| compound | space group | case | functional | remark | result | experiment |
|---|---|---|---|---|---|---|
| PdNi | R-3m | -1% biaxial strain in the (0001) plane | MEAM (force field) | - | atomic volume 13.0 A^3/atom | - |
| TiGe2O6 | C2 | - | PBEsol | - | Hill-averaged shear modulus GH 15.01 GPa; VRH Young's modulus 36.07 GPa; longitudinal acoustic velocity (polycrystalline average) 3.389 km s⁻¹; aggregate shear-wave velocity VS 2.071 km s⁻¹; Debye characteristic temperature from elastic data 274.6 K | - |
| Mn6SnGeC2 | P4/mmm | -1.5% biaxial strain in the (001) plane | PBE | - | total magnetic moment per atom 0.61 μB/atom | unstrained MnSn0.166667Ge0.166667C0.333333 (alloy, Pm-3m): saturation moment per atom 0.144 μB (1.8 K, isothermal magnetization M(H)) |
| rhombohedral Al1 La2 O6 Y1 | R-3 | - | PBE | doubtful | average electron effective mass 3.21 mₑ | - |
| hexagonal Al1 B1 N1 Sb1 | P-6m2 | - | PET-MAD-S 1.6+D3(BJ) (machine-learned potential) | - | single-crystal elastic constant C44 0.98 GPa; Hill-averaged Poisson ratio 0.312 | - |
| zinc-blende SnGe | - | - | PBE | - | bulk modulus B 46 GPa | - |
| 2H delafossite silver aluminate | - | - | GW (G0W0@PBE) | - | theoretical lowest direct bandgap 3.796 eV | - |
| trigonal Cd2 Mg1 O4 Zn1 | P3m1 | - | PBEsol | doubtful: the gap is so narrow that the bands may be crossed or inverted | theoretical electronic band gap 0.08 eV | - |
| beta-quartz silica | - | - | PBE | - | theoretical lowest direct bandgap 5.729 eV | SiO2 (P42/mnm): optical gap 8.75 eV (single crystal, 290 K, optical absorption threshold) |
| RbIF2 | R-3m | - | PBE0 | - | theoretical electronic band gap 4.74 eV | - |
| monoclinic Hf1 Si2 Ti1 | P2_1/m | under uniaxial strain of +2% in the [010] direction | LDA | - | longest Hf bond length in the first coordination shell 2.782 Å; mean transverse strain ε_trans -0.563 % | - |
| cubic BaSnO3 | Pm-3m | +0.75% uniaxial strain along [110] | PET-OMat-S (machine-learned potential) | - | strain energy per atom 0.538 meV atom⁻¹; uniaxial stress (tension positive) 1.577 GPa | - |
| ThCr2Si2-type BaCo2As2 | - | antiferromagnetic order between adjacent (100) planes | LDA | - | total magnetic moment per atom 0.00 μB/atom | - |
| tetragonal Au7 Fe1 | I4/mmm | uniaxial ε_[110] = +2%, ε⊥ = 0 | EAM (force field) | - | strain energy per atom 3.996 meV atom⁻¹; uniaxial stress (tension positive) 3.871 GPa | - |
| hexagonal Co1 Cu1 | P-6m2 | - | PBEsol | - | atomic volume 10.9 A^3/atom | - |
| orthorhombic Al2 Hf1 O6 Pb1 | Imm2 | - | WC | doubtful: it includes the strain energy of another functional's geometry | E_form -2.68 eV per atom | - |
| α-gallium | - | - | PBE | without LO-TO splitting | highest optical phonon frequency at Γ 222 cm-1 | highest zone-centre phonon 246 cm⁻¹ (Raman scattering) |
| orthorhombic Ge2 Pb1 Si1 | Pmm2 | under uniaxial strain of +3% in the [100] direction | rev-vdW-DF2 | - | strain energy per atom 5.046 meV atom⁻¹; uniaxial stress (tension positive) 1.912 GPa | - |
| BiScO3 | Pm-3m | at 5 GPa | PBE | doubtful | average high-frequency dielectric constant 10.42; long-wavelength index of refraction (isotropic average) 3.228 | - |
| Pd3P2S8 | P-3m1 | -1.5% uniaxial strain along [1-100] | PBE+D3(BJ) | - | frequency of the lowest Γ-point optical mode (negative values denote imaginary frequencies) 78.14 cm-1; average high-frequency dielectric constant 7.299; long-wavelength index of refraction (isotropic average) 2.702 | - |
| hexagonal zinc telluride | P6_3mc | under biaxial strain of +1% in the (0001) plane | PBE | - | strain energy per atom 1.566 meV atom⁻¹; mean in-plane stress σ∥ (positive = tensile) 0.916 GPa | - |
| orthorhombic Ta2 W3 | Fmmm | - | EAM (force field) | - | atomic volume 16.6 A^3/atom | - |
| cubic Cs2 H6 In1 Ti1 | Fm-3m | - | MACE-MPA-0 (machine-learned potential) | - | frequency of the lowest Γ-point optical mode (negative values denote imaginary frequencies) 55.63 cm-1 | - |
| cubic Al2 Fe1 Rh1 | Fm-3m | with the lattice vectors of LiRhAl2 | PBE | - | bulk modulus B 120 GPa | - |